First-principles data

Task: estimate the DFT-LDA result for Ge2SeTe (space group R-3m).
Answer: atomic volume 22.9 Å^3/atom

Task: estimate the HSEsol result for KMnS2 (potassium manganese sulfide) (space group C2/c, #15).
Answer: net spin moment 0.50 μB/atom

Task: estimate the GGA-PBEsol result for CsMgBr3 (space group P63/mmc).
Answer: atomic volume 31.9 Å^3/atom

Q: What does rSCAN give for BaPbZr2O6 (space group Pmm2) (+1.5% biaxial strain in the (001) plane) (remark: doubtful)?
A: The m_h* (harmonic average over directions) is 1.624 mₑ.

Q: What does PET-OMAD-S (machine-learned potential) give for Pb5As3H (space group P63/mcm, #193)?
A: The atomic volume is 23.8 Å^3/atom.

Task: estimate the GGA-PBE result for CsPbSnBr5 (cesium lead tin bromide) (space group Fmmm, #69) (remark: doubtful).
Answer: electron band mass 0.47 mₑ

Task: estimate the SCAN result for layered perovskite Sr2MoO4 (space group I4/mmm) (+4.5% shear strain between [001] and [100]).
Answer: calculated E_g 0.00 eV
As measured, unstrained Sr2MoO4 (I4/mmm) has a band gap of 0 eV (a metal, no gap).

Task: estimate the GGA-PBEsol result for Pb3ZrPtS7 (lead zirconium platinum sulfide) (space group I4mm, #107).
Answer: crystallographic density D_x 6.709 g/cm3, average nearest-neighbor distance ⟨d_NN⟩ 2.499 angstrom, cell length a 4.722 angstrom, lattice constant c 25.14 angstrom and average distance from the S site to its first coordination shell 2.466 angstrom